Calculated properties

| Crystal | Symmetry | Case | measured | Method | Result |
|---|---|---|---|---|---|
| LaRh2B2P | I4/mmm | - | - | GGA-PBEsol | minimum optical phonon frequency ω$_{min}$ at the Γ point (imaginary modes negative) -87.84 cm-1 |
| Li$_{2}$Ga | Cmcm | uniaxial [010] strain of -1% | unstrained Li2Ga (Cmcm): volume 15.83 Å³/atom (diffraction) | PET-MAD-S 1.6 (machine-learned potential) | V/N 15.3 A^3/atom |
| Rb2AgAsF6 | Fm-3m | on the lattice of Rb2NaAsF6 | - | DFT-LDA | one-third of the trace of the high-frequency dielectric tensor 3.312; polarization-averaged long-wavelength refractive index 1.820; n$_{e}$ − n$_{o}$ 0.000 |
| Cs$_{2}$CaO$_{2}$ | P$\bar{3}$m1 | - | - | PET-OMat-S+D3(BJ) (machine-learned potential) | arithmetic mean of the Voigt and Reuss shear moduli 34.72 GPa; modulus of elasticity (Hill average) 69.29 GPa; c$_{11}$ 83.56 GPa; c$_{12}$ 21.72 GPa; c$_{13}$ -3.69 GPa; c$_{33}$ 37.43 GPa |